Simulation summary

| formula | space group | system | lab value | functional | mean atomic volume [A^3/atom] |
|---|---|---|---|---|---|
| trigonal Sn2ZrS2Se4 | No. 156 | - | - | vdW-DF | 28 |
| Ag3SbTe3 | R3c | - | - | r2SCAN meta-GGA | 29 |
| tetragonal Al2ZrGe | No. 139 | - | - | r2SCAN meta-GGA | 17 |
| tetragonal calcium squarate | No. 141 | - | - | r2SCAN+D3(BJ) | 13 |
| rhombohedral In2Bi2S | No. 166 | - | - | GGA-PBEsol | 27 |
| stannite copper cadmium germanium selenide | No. 121 | -1.2% biaxial strain in the (001) plane | - | GGA-PBEsol | 22 |
| rhombohedral ordered HgSe0.75Te0.25 | No. 160 | +2.4% biaxial strain in the (11-20) plane | - | Stillinger-Weber (force field) | 30 |
| cubic WHfK2O6 | No. 225 | - | - | DFT-LDA | 12 |
| rhombohedral V2Zn3CaO8 | No. 166 | - | - | PET-OMat-S (machine-learned potential) | 12 |
| orthorhombic Ga2IrSc | No. 63 | - | - | GGA-PBEsol | 16 |
| tetragonal Zn2Sr | No. 141 | - | Zn2Sr (Imma): volume = 24.28 Å³/atom (diffraction) | r2SCAN meta-GGA | 25 |
| rhombohedral AcCsTeSe | No. 160 | +0.5% uniaxial strain along [11-20] | - | MACE-MPA-0 (machine-learned potential) | 44 |
| rhombohedral ordered Hf0.5Zr0.5Ge | No. 166 | - | - | HSE06 hybrid DFT | 20 |
| orthorhombic Ir5Ta | No. 65 | +1.5% biaxial strain in the (001) plane | - | HSE06 hybrid DFT | 15 |
| 2Ha-tantalum(IV) selenide | - | +0.8% uniaxial strain along [1-100] | unstrained TaSe2 (P63/mmc): volume = 21.58 Å³/atom (diffraction) | rev-vdW-DF2 | 23 |
| rhombohedral ordered K0.5Na0.5SnBr3 | No. 146 | - | - | GGA-PBEsol | 34 |
| tetragonal CuMgCa | No. 107 | - | - | HSE06 hybrid DFT | 23 |
| tetragonal Al2AgLiS4 | No. 121 | - | - | GGA-PBEsol | 20 |
| AgHS | Aem2 | -0.75% biaxial strain in the (100) plane | - | rVV10 | 19 |
| zinc-blende ZnSe | - | +2% biaxial strain in the (110) plane | unstrained ZnSe (F-43m): volume = 22.55 Å³/atom (diffraction) | r2SCAN meta-GGA | 23 |
| hexagonal AlAuZr | No. 194 | +3% uniaxial strain along [11-20] | - | GGA-PBEsol | 18 |
| rhombohedral Cd5Mg2Se7 | No. 160 | - | - | GGA-PBEsol | 28 |
| trigonal La2Ag2SiAl | No. 156 | - | - | BEEF-vdW | 25 |
| monoclinic Pd3Pt6ScY2 | No. 12 | -1.5% biaxial strain in the (010) plane | - | HSE06 hybrid DFT | 16 |